DFT results

Calculations on rhombohedral Co$_{2}$PdNi$_{2}$ in R$\bar{3}$m with DFT (PBEsol) yield a magnetic moment per atom of 1.01 Bohr magnetons per atom.
With PBE+D3(BJ), we obtain for In6Ga2Te3Se5 in Pm (remark: doubtful: the gap is so narrow that the bands may be crossed or inverted) a theoretical band-gap energy of 0.07 eV.
Calculations on rhombohedral Ti$_{4}$AlN$_{5}$ in R$\bar{3}$m (lattice parameters set to Sc$_{4}$AlN$_{5}$ values) with DFT (PBE) yield an average nearest-neighbor distance of 2.190 angstrom and a ⟨d$_{NN}$⟩ (Ti site, 6-fold coordination) of 2.230 angstrom.
With PET-MAD-S 1.6+D3(BJ) (machine-learned potential), we obtain for trigonal ordered Sn$_{0.25}$Si$_{0.25}$Ge$_{0.5}$ in P3m1 (under uniaxial strain of +2.4% in the [11$\bar{2}$0] direction, other dimensions fixed) (remark: without LO-TO splitting) an ω$_{max}$(Γ) of 380 cm⁻¹.
Calculations on a sheet of Sn2S3Se with DFT (PBEsol) (remark: doubtful) yield a valence band maximum below the vacuum level of 6.23 eV.
With SevenNet-0+D3(BJ) (machine-learned potential), we obtain for monoclinic Cd$_{2}$MnZnTe$_{4}$ in Cm (+3% [100] uniaxial strain) a volume per atom of 32.0 Å³/atom.
With DFT (PBE), we obtain for a 2D sheet of BiSbS$_{3}$ an average nearest-neighbor distance of 2.643 angstrom, a thickness t measured between outermost atomic centres of 6.567 angstrom, a lattice parameter a of 3.970 angstrom, a lattice parameter b of 7.079 angstrom and a S-site bond distance averaged over the first neighbor shell of 2.854 angstrom.
Calculations on LT-TiPtGe (+2.4% [001] uniaxial strain) with DFT (PBE) yield a density of 9.709 g/cm³, an average nearest-neighbor distance of 2.598 angstrom, a minimum distance from Ti to its nearest neighbors of 2.598 angstrom, a distance from Ti to its farthest first-shell neighbor of 2.598 angstrom and an average strain perpendicular to the loading direction of -0.903 %.
With DFT (PBEsol), we obtain for monoclinic ordered PbSe$_{0.5}$Te$_{0.5}$ in C2/m (C2/m-ordered) a volume per atom of 30.9 Å³/atom.
Calculations on monoclinic Fe$_{3}$Rh$_{3}$AsP$_{2}$ in Pm (+0.75% [010] uniaxial strain) with DFT (PBE) yield a D(E) averaged from about 0.2 eV below to about 0.2 eV above E$_{F}$ of 0.701 states/eV per atom, a spin polarization near the Fermi level of -76.29 %, a highest spin magnetic moment among all atomic sites of 2.425 μ_B, a ΔE vs. the undeformed cell of 0.290 meV/atom and a uniaxial stress σ (positive in tension) of 0.772 GPa.
Calculations on monoclinic ordered Mg$_{0.75}$Cd$_{0.25}$O in C2/m with DFT (PBE) yield a ⟨d$_{NN}$⟩ (Cd site, 6-fold coordination) of 2.318 angstrom.
Calculations on monoclinic SnSi$_{5}$Ge$_{6}$ in Pm with r2SCAN meta-GGA yield a lattice parameter a of 6.907 angstrom, a lattice parameter b of 3.984 angstrom, a lattice constant c of 9.767 angstrom, a density of 4.293 g/cm³, an average nearest-neighbor distance of 2.410 angstrom and a ∠(a, c) of the conventional cell of 90.06 deg.
With DFT (PBE), we obtain for MgZn2-type BaMg$_{2}$ a volume per atom of 33.9 Å³/atom. When it is measured, the volume is 34.04 Å³/atom (293 K, diffraction).
Calculations on trigonal TiO$_{2}$ (titanium dioxide) in P3$_{2}$21 with rigid-ion Morse (force field) yield a C44 of 11.73 GPa, a ν$_{H}$ of 0.406, an isotropic aggregate V$_{P}$ of 7.007 km/s, an aggregate shear-wave velocity V$_{S}$ of 2.783 km/s and a θ$_{D}$ from elastic constants of 350.7 K. As measured, TiO2 (phase not stated) has a Debye temperature of 758 K (approximate). As measured, TiO2 (rutile, P42/mnm) has a Poisson's ratio of 0.27 (ceramic, fully dense), a longitudinal speed of sound of 9.26 km/s (polycrystal, Hill average from single-crystal data) and a transverse speed of sound of 5.4 km/s (single crystal).
With EAM (force field), we obtain for eta2-AlCu ((100) in-plane biaxial strain of +0.8%) a volume per atom of 13.5 Å³/atom. When unstrained AlCu (C2/m) is measured, the volume is 14.03 Å³/atom (diffraction).
With PBE+D3(BJ), we obtain for monoclinic CuC$_{5}$N$_{3}$H$_{4}$S in P2$_{1}$ ((001) in-plane biaxial strain of +0.5%) (remark: doubtful) a reciprocal of the direction-averaged inverse hole effective mass of 1.764 m0.
With CHGNet 0.3.0+D3(BJ) (machine-learned potential), we obtain for cubic InSb (indium antimonide) in F$\bar{4}$3m (lattice parameters set to GaSb values) a C11 of 2.35 GPa, a C12 of 34.22 GPa and a C44 of -30.20 GPa.
With HSE06@PBE, we obtain for cubic RbAlO$_{2}$ (rubidium aluminate) in Fd$\bar{3}$m ((110) in-plane biaxial strain of +3%) a theoretical band-gap energy of 4.64 eV.
Calculations on 3R-WS2 in R3m (+0.8% uniaxial strain along [11-20]) with GFN1-xTB (tight binding) yield a theoretical lowest direct band-gap energy E$_{dir}$ of 2.076 eV. When unstrained WS2 (3R, R3m) is measured, the smallest direct gap is 2.06 eV (77 K, A exciton transition energy, exciton binding not added).
Calculations on orthorhombic Cu$_{2}$TiP$_{2}$Cl$_{2}$ in Fmm2 with PBE+D3(BJ) yield a ΔH$_{f}$ of -0.39 eV/atom.
Calculations on tetragonal ordered Hf$_{0.75}$Zr$_{0.25}$O$_{2}$ in P$\bar{4}$2m ((001) in-plane biaxial strain of -3.6%) with GW (G0W0@PBEsol) yield a theoretical band-gap energy of 5.96 eV.
With LAK, we obtain for Ru in Im-3m a theoretical band-gap energy of 0.00 eV. In experiments on Ru (hexagonal, P63/mmc), the band gap is 0 eV (a metal, no gap).
With DFT (PBEsol), we obtain for orthorhombic Pt$_{2}$GaSb in Pmn2$_{1}$ ((001) in-plane biaxial strain of +1.2%) a volume per atom of 17.8 Å³/atom.
Calculations on alpha-SnO in P4/nmm (-2.4% biaxial strain in the (001) plane) with PBE+D3(BJ) yield a lattice parameter a of 3.745 angstrom, a lattice constant c of 4.817 angstrom, a density of 6.621 g/cm³, an average nearest-neighbor distance of 2.221 angstrom, a minimum distance from O to its nearest neighbors of 2.221 angstrom and a distance from O to its farthest first-shell neighbor of 2.221 angstrom. Experimentally, unstrained SnO (litharge type (B10), P4/nmm) has a = 3.796 Å. Experimentally, unstrained SnO (tP4, P4/nmm) has a density of 6.45 g/cm³.
Calculations on monoclinic AlB$_{3}$P$_{4}$ in C2/m with DFT-LDA (remark: doubtful: it includes the strain energy of another functional's geometry) yield a ΔH$_{f}$ of 0.07 eV/atom.
Calculations on tetragonal ordered InAs$_{0.5}$P$_{0.5}$ in P$\bar{4}$m2 (+1% [001] uniaxial strain) with DFT (PBE) yield an average strain perpendicular to the loading direction of -0.341 %.
With MACE-MPA-0+D3(BJ) (machine-learned potential), we obtain for trigonal La$_{5}$YO$_{9}$ in P3m1 ((0001) in-plane biaxial strain of +1.2%) a ΔE vs. the undeformed cell of 2.832 meV/atom and an average in-plane stress (tensile positive) of 2.390 GPa.
Calculations on α-Sn in Fd-3m with GFN1-xTB (tight binding) yield a volume per atom of 34.4 Å³/atom. Experimentally, it has a volume of 34.19 Å³/atom (diffraction).
Calculations on tetragonal Li$_{2}$SbNbO$_{6}$ in P4/mmm with SCAN (remark: doubtful) yield a reciprocal of the direction-averaged inverse hole effective mass of 1.624 m0.
Calculations on monoclinic BAlN$_{2}$ in C2 with DFT (PBEsol) (remark: doubtful) yield a reciprocal of the direction-averaged inverse hole effective mass of 0.982 m0.
With DFT (PBEsol), we obtain for cubic perovskite lead titanate (initial space group: Pm-3m) a density of 8.345 g/cm³, an average nearest-neighbor distance of 2.123 angstrom, a lattice parameter a of 3.921 angstrom and a shortest distance between lead and a neighbouring atom of 2.773 angstrom. In the lab, PbTiO3 (Pm-3m) shows a = 3.964 Å (cubic perovskite, cubic phase). In the lab, PbTiO3 (tetragonal, P4mm) shows a density of 7.95 g/cm³ (single crystal, 293 K).
With PBE0, we obtain for monoclinic GaAl$_{6}$P$_{7}$ in Cm ((010) in-plane biaxial strain of -1%) a theoretical lowest direct band-gap energy E$_{dir}$ of 3.178 eV.